First-principles data

We ran r2SCAN on GeO2 (Ima2) and found that its 4s orbital population per Ge atom (occupied states) is 0.5, its occupied Ge 4s band center relative to the valence band maximum is -7.20 eV, its 4p orbital population per Ge atom (occupied states) is 0.9, its occupied Ge 4p band center relative to the valence band maximum is -3.70 eV, its 2p orbital population per O atom (occupied states) is 5.0 and its occupied O 2p band center relative to the valence band maximum is -1.87 eV.
We ran r2SCAN on Hf2Co2Pt2ZnAl (P-4m2) and found that its density of states at the Fermi level is 0.27 per eV per atom.
We ran r2SCAN+rVV10 on Ca3HgCl8 (R-3m) and found that its density-of-states mass of conduction electrons is 0.55 mₑ, its effective density of states at the conduction band edge at 300 K is 1e+19 cm⁻³, its E_CB2 − E_CB1 is 2.85 eV, its valence-band hole effective mass is 2.3 mₑ, its mh* (DOS) is 9.2 mₑ and its 300 K effective density of valence-band states NV is 7e+20 cm⁻³.
When Gd3GaS6 (No. 36) is calculated with r2SCAN, the formation energy from the elements is -2.0 eV/atom.
We ran r2SCAN on Ag3ZnGa12 (P4/mmm) and found that its 4p orbital population per Ga atom (occupied states) is 2.0 and its gallium 4p band centre (filled states only, Fermi level at zero) is -4.33 eV.
When (NH4)3Ta2(NH)3Cl7 (No. 63) is calculated with r2SCAN+rVV10, the atomic volume is 13 Å³/atom. When it is measured, the volume is 12.52 Å³/atom (diffraction).
We ran r2SCAN on Mg2ZnGa5 (Pbam) and found that its atomic volume is 17 Å³/atom.
We ran r2SCAN+U shifted to the HSE06 gap on BiNiO(AsO4) (No. 2) and found that its refractive index n for 589 nm light polarised almost normal to the a–b plane is 2.07, its n(589 nm) at 38° from the b axis is 2.10 and its refractive index at 589 nm for light polarized at 43° to a is 2.14.
When dimolybdenum nitride (No. 60) is calculated with r2SCAN, the interband ε2 at 0.5 eV is 108, the interband ε2 at 0.75 eV is 75, the interband ε2 at 1 eV is 51, the interband ε2 at 1.25 eV is 41, the interband ε2 at 1.5 eV is 36 and the interband ε2 at 2 eV is 27.
We ran r2SCAN+rVV10 on C14H15ClO2 (No. 4) and found that its average QTAIM atomic volume of C is 9.0 Å3, its average QTAIM atomic volume of H is 6.2 Å3, its average QTAIM atomic volume of O is 17.1 Å3 and its average QTAIM atomic volume of Cl is 29.5 Å3.
We ran r2SCAN on MgAl2 (No. 227) and found that its stiffness matrix element C11 is 109 GPa, its stiffness matrix element C12 is 49.5 GPa and its stiffness matrix element C44 is 40.4 GPa.
When TmMoO4F (No. 14) is calculated with r2SCAN, the principal EFG component Vzz at the Mo site is 5.80 ×10²¹ V/m², the ηQ(Mo) is 0.76, the magnitude of the Mo quadrupole coupling constant is 3.09 MHz, the highest ν_NQR(Mo) is 0.849 MHz, the principal EFG component Vzz at the F site is -2.96 ×10²¹ V/m² and the ηQ(F) is 0.70.